r²SCAN+rVV10 gives PuHfCl6 [C2/m] a volume of 27.4 Å³ per atom.

r2SCAN predicts that VCuGa2 [P4/mmm] has a volume of 13.5 Å³ per atom.

r2SCAN gives intermetallic La5Ru2Pt2 [Cmce] a volume of 25.5 Å³ per atom.

r2SCAN predicts that LuNi2 Laves phase [Fd-3m] has a volume of 14.3 Å³ per atom. Experiment gives LuNi2 (Fd-3m) a volume of 14.69 Å³/atom (diffraction).

r2SCAN predicts that the titanium tin oxide Ti3SnO [Pm-3m] has a volume of 14.9 Å³ per atom.

r2SCAN predicts that Rh3Sb2As2 [P2_1/c] has a volume of 19.2 Å³ per atom.

r2SCAN predicts that intermetallic ScMgPd2Al4 [Amm2] has a volume of 17.2 Å³ per atom.

r2SCAN gives intermetallic YAuAl [P-6m2] a volume of 21.2 Å³ per atom.

r2SCAN predicts that the palladium gallium antimonide PdGaSb [F-43m] has a volume of 20.4 Å³ per atom.

r2SCAN predicts that intermetallic MnAgAu2 [Fm-3m] has a volume of 17.1 Å³ per atom.

r²SCAN+rVV10 gives C11H11N5O7 [P-1] a volume of 9.6 Å³ per atom.

r2SCAN gives the chromium nitride Cr3N2 [C2/m] a volume of 9.7 Å³ per atom.